Simulation summary

## TiSiC2 (#186)
DFT-LDA results
reciprocal of the direction-averaged inverse hole effective mass: 0.612 mₑ

## HfZr3Au4Al4 (#44)
GGA-PBEsol results
remark: doubtful: it relaxed to a cell whose proportions differ from the given one's by over 8%
DOS within ~0.4 eV of EF: 0.566 states/eV per atom
VRH shear modulus G: 44.05 GPa
E_VRH: 117.1 GPa
highest zone-center phonon frequency of the computed cell: 349.1 cm-1
ΔE_mix vs. P-6m2 ZrAuAl and P-6m2 HfAuAl: -1.157 meV per atom
isotropic Poisson ratio (VRH): 0.329

## CdHg4S2Se3 (#44)
r2SCAN meta-GGA results
lowest Γ-point phonon frequency excluding acoustic modes (imaginary reported as negative): 14.57 cm-1

## SrAuP (#187)
DFT-LDA results
formation energy per atom: -0.98 eV atom⁻¹

## MgZr2C (#160)
MACE-MPA-0 (machine-learned potential) results
lowest Γ-point phonon frequency excluding acoustic modes (imaginary reported as negative): 73.94 cm-1

## Si7C (Pm)
MACE-MPA-0 (machine-learned potential) results
remark: without LO-TO splitting
highest phonon wavenumber at q = 0 (without LO–TO splitting): 515 cm-1

## NbRuPd (#194)
GGA-PBEsol results
lowest Γ-point phonon frequency excluding acoustic modes (imaginary reported as negative): 88.04 cm-1
phonon contribution to the basal-plane electrical resistivity at 300 K: 37.80 micro-ohm cm
c-axis electron-phonon resistivity at 300 K: 23.25 micro-ohm cm
electron-phonon coupling strength λ: 0.518
electron MFP at 300 K: 4.967 nm

## PbGe5Si2 (Pmm2)
HSE06 hybrid DFT results
formation energy per atom: 0.13 eV atom⁻¹

## nickel germanide (NiGe) (#198)
MACE-MPA-0 (machine-learned potential) results
average volume per atom: 13.0 A^3/atom
measured: NiGe (Pnma): volume = 13.40 Å³/atom (diffraction)

## B1 zinc telluride
OFR2 results
average volume per atom: 22.7 A^3/atom
measured: ZnTe (F-43m): volume = 28.22 Å³/atom (diffraction)

## Sc2SbTe (R-3m)
HSE06 hybrid DFT results
Debye temperature from elastic wave velocities: 304.4 K

## Nb3VC2Si2 (#6)
AM05 results
remark: doubtful: it includes the strain energy of another functional's geometry
formation energy per atom: -0.55 eV atom⁻¹

## RbSr2O6I (#148)
r2SCAN+D4 results
formation energy per atom: -1.94 eV atom⁻¹

## V4WRu (Cmmm), -1% biaxial strain in the (001) plane
PET-MAD-S 1.6 (machine-learned potential) results
strain energy: 2.403 meV per atom
⟨σ∥⟩ (tension positive): -2.776 GPa

## C40 tantalum digermanide
OFR2 results
average volume per atom: 15.9 A^3/atom
measured: volume = 15.79 Å³/atom (diffraction)

## In5Ga2P5As2 (#160)
PET-OMat-S (machine-learned potential) results
lowest Γ-point phonon frequency excluding acoustic modes (imaginary reported as negative): 29.76 cm-1

## Ta3P5 (#63), +1.5% equibiaxial strain in (010)
GGA-PBEsol results
remark: doubtful: this method may have relaxed the cell to another structure than the given one
DOS within ~0.4 eV of EF: 0.428 states/eV per atom
strain energy: 4.855 meV per atom
⟨σ∥⟩ (tension positive): 2.919 GPa

## niobium monosulfide (NbS) (#187)
rev-vdW-DF2 results
computed band gap: 0.00 eV

## NbW3Ti2C3 (#156)
r2SCAN meta-GGA results
theoretical density: 11.20 g cm⁻³
mean distance to the closest neighbouring atom: 2.129 angstrom
unit cell dimension a: 3.043 angstrom
c-axis lattice parameter: 14.35 angstrom
average distance from the Ti site to its 3 nearest neighbors: 2.123 angstrom

## MoPd2Zn (#139)
GGA-PBEsol results
average volume per atom: 14.3 A^3/atom

## Ti3NbC2 (R-3m)
GGA-PBEsol results
bulk modulus K: 164 GPa

## LaMo2C2 (#139)
TM results
average volume per atom: 15.0 A^3/atom

## TiV5Sb2 (#115)
GGA-PBEsol results
remark: doubtful
phonon contribution to the basal-plane electrical resistivity at 300 K: 149.1 micro-ohm cm
c-axis electron-phonon resistivity at 300 K: 120.2 micro-ohm cm
electron-phonon coupling strength λ: 0.996
electron MFP at 300 K: 1.254 nm

## CsInSe2 (#15)
r2SCAN meta-GGA results
static relative permittivity: 8.8

## LiTiRhSn (#216)
GGA-PBEsol results
average volume per atom: 15.1 A^3/atom

## Sn5Si7 (Cm)
PET-OMAD-S (machine-learned potential) results
Debye temperature from elastic wave velocities: 252.5 K

## Ag5BrI4 (I4/mmm), on the lattice of Na5BrI4
PBEsol+D3(BJ) results
computed band gap: 0.86 eV

## HfPtO4 (#109)
DD-RSH-CAM results
computed lowest direct bandgap: 3.658 eV

## Ba2CaZnO4 (#65)
HLE17 results
reciprocal of the direction-averaged inverse hole effective mass: 1.242 mₑ

## Sn5SSe3Te (#160), +1.5% axial strain in the [0001] direction
SevenNet-l3i5 (machine-learned potential) results
strain energy: 0.348 meV per atom
stress along the uniaxial loading direction (positive for tension): 0.274 GPa

## LuAuF6 (#148), in the YAuF6 lattice
r2SCAN meta-GGA results
remark: doubtful: it relaxed to a cell whose proportions differ from the given one's by over 8%
DOS within ~0.2 eV of EF: 1.041 states/eV per atom

## V2Cu3Zn (#123)
v2-sregTM results
DOS within ~0.2 eV of EF: 0.883 states/eV per atom